Computed values

HSE06+D3(BJ) predicts that ordered Ga2Se0.5S2.5 (Cm) (remark: doubtful) has an electron effective mass of 0.28 m₀. r²SCAN predicts that chalcopyrite Ga0.5Al0.5N (biaxially strained by +2.4% in the (100) plane, cell otherwise fixed) has an energy difference ΔE with respect to the unstrained lattice of 16.56 meV per atom and an average in-plane stress (tensile positive) of 9.907 GPa. HSE predicts that ordered Ga0.8Al0.2Sb (Imm2) ([001]–[010] shear strain: +4.5%) has a calculated minimum direct band gap of 0.784 eV, an energy difference ΔE with respect to the unstrained lattice of 7.937 meV per atom and a shear stress of 1.947 GPa. Experimentally, Ga0.8Al0.2Sb (alloy, F-43m) has a band gap of 0.94 eV (300 K, cast ingot, p-type 8.6e17 to 2.8e18 cm-3, optical). PET-OMat-S (machine-learned potential) gives iron orthotantalate (FeTaO4) (I-4m2) (-1.2% (001) biaxial strain) a mean atomic volume of 12.7 Å³ per atom. GGA-PBEsol gives LiGaSe2 (I-42d) an εs of 8.7. r²SCAN predicts that Cu2CdSiSe3Te (Cm) has a lowest zone-center optical phonon frequency (negative if imaginary) of 45.80 cm⁻¹. PET-OMAD-S+D3(BJ) (machine-learned potential) gives orthorhombic mercury oxide ([100]–[001] shear strain: +1.12%) an energy difference ΔE with respect to the unstrained lattice of 0.077 meV per atom and a shear stress of 0.129 GPa. DFT-LDA gives CdZn4Se3Te2 (Imm2) a mean atomic volume of 25.1 Å³ per atom. PET-MAD-S 1.6 (machine-learned potential) gives Ti2TaCu6 (P6/mmm) (remark: without LO-TO splitting) a highest-frequency Γ mode without LO–TO splitting of 275 cm⁻¹. GGA-PBEsol predicts that ordered Mg0.5Zn0.5CN2 (R-3m) (m/n superlattice, m = 1, n = 1) has a linear birefringence (e-ray index minus o-ray index) of 0.654. PET-MAD-S 1.6 (machine-learned potential) gives Cu3AuZn4 (P4/mmm) a ΔEf of -0.14 eV per atom. HSE06+D3 predicts that xenon (Xe) (P6_3/mmc) has a lowest zone-center optical phonon frequency (negative if imaginary) of 12.26 cm⁻¹. GGA-PBEsol gives SrAg2GaSn (I4mm) a DOS within ~0.2 eV of EF of 0.434 states/eV per atom, a directionally averaged bare plasma frequency of 5.473 eV, an ωp (basal plane) of 4.932 eV, a c-axis Drude plasma frequency of 6.418 eV, a direction-averaged ρλ of 13.60 10⁻¹⁶ Ω m² and a basal-plane resistivity scaling figure of merit (ρ0λ) of 15.38 10⁻¹⁶ Ω m². rev-vdW-DF2 predicts that Cu3Al3SeS5 (P31m) (remark: doubtful: it includes the strain energy of another functional's geometry) has a ΔEf of -0.75 eV per atom. r²SCAN predicts that chalcopyrite AgInS2 (I-42d) (-1.5% biaxial strain in the (001) plane) has a mean atomic volume of 24.4 Å³ per atom. As measured, unstrained AgInS2 (I-42d) has a volume of 24.16 Å³/atom (diffraction). PBEsol+SOC gives Heusler TiCo2Sn (Fm-3m) a magnetic moment per atom of 0.50 μB per atom. In the lab, it shows a saturation moment per atom of 0.49 μB (full Heusler).